Computed values

At the r2SCAN+D3(BJ)-ATM level, FrLuO2 (P63/mmc) shows a calculated direct band gap of 3.330 eV.
According to HSE06@PBE, Cs₂AgBiBr₆ double perovskite (at 2 GPa) has a calculated direct band gap of 3.229 eV. When Cs2AgBiBr6 (Fm-3m) is measured, the smallest direct gap is 2.5 eV (film, optical absorption).
According to HSE06, YAgOS (R-3m) has a calculated direct band gap of 2.082 eV.
According to DD-r2SCANH, H1 Mg1 Sb1 Sr1 (P3m1) has a calculated direct band gap of 3.138 eV.
According to mBJ, C3 Si2 Ti1 (I4̄m2) has a calculated direct band gap of 1.691 eV.
According to DD-r2SCANH, O5 V2 (P1̄) (uniaxial strain ε = -2% along [100]) has a calculated direct band gap of 3.773 eV. Measurements on unstrained O5 V2 (Pmmn) find a smallest direct gap of 2.3 eV (powder, diffuse reflectance).
At the HSE06 level, BeZnS2 (Pmn21) shows a calculated direct band gap of 3.913 eV.
According to r2SCAN, Ca1 Mg2 O8 P2 (R3̄) has a calculated direct band gap of 6.374 eV.
At the HSE06+D3(BJ) level, Hf2 S2 Se4 Sn1 (P3m1) (uniaxial strain ε = -2% along [112̄0]) shows a calculated direct band gap of 1.763 eV, an E_strained − E_unstrained of 3.878 meV atom⁻¹ and a uniaxial stress (tension positive) of -2.735 GPa.
At the r2SCAN50+SOC level, VBiO5 (C2/c) (+1.5% biaxial strain in the (001) plane) shows a calculated direct band gap of 5.335 eV.
At the LDA level, Mg1 Pb4 S5 (R3̄m) shows a calculated direct band gap of 0.481 eV.
At the LDA level, Ca2 F6 Hg1 (Immm) (biaxially strained by +1.2% in the (001) plane) shows a calculated direct band gap of 2.939 eV.
According to DD-r2SCANH, Al1 Ga2 In1 P4 (P4̄2m) (biaxially strained by +1% in the (001) plane) has a calculated direct band gap of 2.119 eV.
At the GLLB-SC level, SiGe (Pmma) (at 2 GPa) shows a calculated direct band gap of 0.826 eV.
At the rMGGAC level, Cs1 K1 Na1 Sb1 (P3̄m1) (-4.5% strain along [112̄0], no Poisson relaxation) shows a calculated direct band gap of 1.298 eV.
According to AM05, Li3 O4 V1 (I4̄2m) has a calculated direct band gap of 4.105 eV. Measurements on Li3 O4 V1 (Pmn21) find an optical gap of 3.87 eV (single crystal, UV-visible transmission edge).